Calculated properties

Formula; Space group; System; Method; Result; measured
Sb2SSe2; R3m, no. 160; two-dimensional crystal, 2 layers; rVV10; theoretical minimum direct band gap 0.316 eV; Sb2SSe2 (alloy, Pnma): band gap 1.25 eV (nanostructure, optical absorption)
KIrS2; R3m, no. 160; (11-20) surface, 9.2 Å film; hybrid DFT (HSE06); theoretical bandgap energy 1.21 eV; -
CaHg2; P6/mmm, no. 191; -; DFT-PBEsol; electronic density of states near the Fermi level (within about 0.4 eV) 0.456 states/eV per atom; -
V4N3; I4/mmm, no. 139; point defect Fe(V) (5-fold site), 1 in 20; DFT-PBEsol; "electronic density of states near the Fermi level (within about 0.4 eV) 0.657 states/eV per atom; spin polarisation of the electronic states near the Fermi level -1.23 %; total spin magnetic moment of the cell 2.585 μ_B; largest atomic spin magnetic moment 2.250 μ_B"; -